MnAl5 in P-62m, hexagonal ((0001) biaxial strain, ε = +1%) was studied in DFT (PBEsol) (remark: without LO-TO splitting), where its highest-frequency Γ mode without LO–TO splitting equals 412 cm-1.

LiNi2Au9 in P-3m1 was studied in MACE-MPA-0 (machine-learned potential), where its VRH shear modulus G equals 31.52 GPa, its isotropic Young's modulus in the Voigt–Reuss–Hill (VRH) scheme equals 87.19 GPa, its elastic stiffness constant C11 equals 177.4 GPa, its elastic stiffness constant C12 equals 104.6 GPa, its elastic stiffness constant C13 equals 94.78 GPa and its elastic stiffness constant C33 equals 176.3 GPa.

Within r2SCAN meta-GGA, Nb5Hf in C2/m (-1% uniaxial strain along [100]) is found to have a frequency of the lowest Γ-point optical mode (negative values denote imaginary frequencies) of 89.09 cm-1.

Within PET-OMAD-S (machine-learned potential), Cd5ZnSe2Te4 in P3m1, trigonal is found to have a VRH shear modulus G of 14.55 GPa, an isotropic Young's modulus in the Voigt–Reuss–Hill (VRH) scheme of 39.33 GPa, an elastic stiffness constant C11 of 67.36 GPa, an elastic stiffness constant C12 of 33.90 GPa, an elastic stiffness constant C13 of 30.41 GPa and an elastic stiffness constant C33 of 74.23 GPa.

Within HISS, TiGeO4 in I-4m2, tetragonal (-3.6% equibiaxial strain in (110), other strain components zero) is found to have a computed E_gap of 4.97 eV.

VGa3 in I4/mmm, tetragonal was studied in HSE06 hybrid DFT, where its frequency of the lowest Γ-point optical mode (negative values denote imaginary frequencies) equals 131.0 cm-1.

Experiment gives CuTe (Pmmn) a = 3.1, b = 4.02, c = 6.86 Å (diffraction, on the paper's own axes) and a density of 7.09 g/cm³ (orthorhombic, 298 K). Within r2SCAN+D3(BJ), orthorhombic copper monotelluride is found to have a unit-cell parameter a of 3.205 Å, a unit cell dimension b of 3.974 Å, a unit-cell parameter c of 7.040 Å, a mass per unit volume of 7.081 g/cm³ and an average nearest-neighbour interatomic distance of 2.582 Å.

orthorhombic VIr (-1.5% [100] uniaxial strain, lateral dimensions fixed) was studied in SG4, where its average v_F equals 2.730 10⁵ m/s, its E(ε) − E(0) equals 4.635 meV per atom and its longitudinal stress in uniaxial tension (+) or compression (−) equals -7.427 GPa.

Ni6BSn2 in Fm-3m was studied in PET-OMat-S (machine-learned potential), where its bulk modulus K equals 168 GPa.

Al3GaP2AsSb in Pmm2, orthorhombic was studied in HISS, where its volume equals 22.8 Å^3/atom.

Mg7Ga in P-6m2, hexagonal was studied in BEEF-vdW, where its volume equals 22.0 Å^3/atom.

Within sX-LDA, Ba4CoCuO6 in C2/m (remark: doubtful) is found to have a largest atomic spin magnetic moment of 2.779 μB.

Within N12, In3Al3NP5 in P3m1 (at 3 GPa) is found to have a frequency of the lowest Γ-point optical mode (negative values denote imaginary frequencies) of 37.23 cm-1.

PtGe2 (platinum digermanide) in Fm-3m, cubic was studied in DFT-LDA, where its DOS within ~0.2 eV of E_F equals 0.436 states/eV per atom and its average v_F equals 7.159 10⁵ m/s.

Within DFT (PBEsol), TaWZr2C4 in P2/m, monoclinic is found to have an average nearest-neighbour interatomic distance of 2.230 Å, a unit-cell parameter a of 5.513 Å, a unit cell dimension b of 3.184 Å, a unit-cell parameter c of 5.550 Å, an angle between the a and c axes of the conventional cell of 109.3 degrees and an average of the 6 shortest interatomic distances from the Zr site of 2.306 Å.

Within HSE06 hybrid DFT, Mo3WN2 in Pmm2, orthorhombic (+2% strain applied along the [001] axis) is found to have a computed E_gap of 0.00 eV.

Within PET-MAD-S 1.6 (machine-learned potential), Cd3MgS2Te2 in P3m1 (at 6 GPa) is found to have a volume of 26.6 Å^3/atom.

PdPt2Bi2 in R-3m, rhombohedral was studied in HSE06 hybrid DFT, where its E_form equals -0.37 eV/atom.

Within SCAN0, CsYBiH in P3m1, trigonal is found to have a computed smallest direct gap of 3.339 eV.

Within PET-OMat-S (machine-learned potential), TaGeAs in P3_212, trigonal is found to have an E_form of -0.16 eV/atom.

LaSnN in P4/nmm, tetragonal was studied in DFT-LDA, where its volume equals 23.6 Å^3/atom.

Sr2PdAlGa2 in P-6m2, hexagonal was studied in vdW-DF2, where its E_form equals -0.61 eV/atom.

In the lab, Y2O3 (Ia-3) shows a volume of 14.89 Å³/atom (diffraction). hexagonal yttria in P-3m1, trigonal was studied in r2SCAN meta-GGA, where its volume equals 13.5 Å^3/atom.

Within HSE06 hybrid DFT, TiNb2Si2C5 in P3m1, trigonal is found to have a frequency of the lowest Γ-point optical mode (negative values denote imaginary frequencies) of 58.33 cm-1.